Simulation summary

PaCs3O4 (space group Pmm2, orthorhombic) by r2SCAN -> volume 24.3 Å³ per atom
GaMnTi (space group Imma, orthorhombic) by r2SCAN -> volume 15.0 Å³ per atom
ordered SO3I2Cl2 (space group P-1, triclinic) by r2SCAN+D4 -> volume 26.5 Å³ per atom
Cs2TcP2O8 (space group P-3, trigonal) by r2SCAN -> volume 17.2 Å³ per atom
Be2Li2O3 (space group I213, cubic) by HSE06 -> volume 9.2 Å³ per atom
Ni2Te3O8 (space group C2/c) by r2SCAN+rVV10 -> volume 13.8 Å³ per atom
Na2GeB6Bi (space group P-3m1, trigonal) by r2SCAN+rVV10 -> volume 15.2 Å³ per atom
Cs3NbTe4 (space group P-421c) by r2SCAN -> volume 49.6 Å³ per atom
ZrRb2F6 (space group P-3m1, trigonal) by HSE06 -> volume 18.1 Å³ per atom [expt.: volume 17.60 Å³/atom (diffraction)]
AlRu2Sc2Lu4 (space group Immm, orthorhombic) by r2SCAN -> volume 22.4 Å³ per atom
K3FeO3 (space group C2/m) by r2SCAN -> volume 17.7 Å³ per atom [expt.: volume 18.04 Å³/atom (diffraction)]
ZrThO4 (space group P21/m, monoclinic) by HSE06 -> volume 12.4 Å³ per atom
NiTiSi (space group R3m, rhombohedral) by r2SCAN -> volume 13.8 Å³ per atom [expt.: NiTiSi (Pnma): volume 13.19 Å³/atom (diffraction)]
ilmenite (TiFeO3) by r2SCAN -> volume 10.3 Å³ per atom [expt.: volume 10.53 Å³/atom (diffraction)]
HgCsSb (space group P-6m2, hexagonal) by HSEsol -> volume 39.1 Å³ per atom
GaI (space group Cmcm, orthorhombic) by r2SCAN -> volume 33.5 Å³ per atom